DFT results

GW (G0W0@HSE06) run on CsCl-type calcium telluride finished: computed bandgap = 0.92 eV [lab value: CaTe (Fm-3m): optical gap 4.1 eV]
DFT (r2SCAN) run on Heusler HfPd2Sn (Fm-3m, No. 225), +1.6% biaxial strain in the (001) plane finished: mean atomic volume = 17.6 A^3/atom
hybrid DFT (HSE06) run on Ca2PbSe3 (P-3m1) finished: computed lowest direct band-gap energy E_dir = 2.354 eV, harmonic average of the effective mass of holes over crystal directions = 0.361 m₀
DFT (r2SCAN) run on ScRhZn4 (F-43m, No. 216), +2.4% uniaxial strain along [001], other dimensions held finished: computed bandgap = 0.36 eV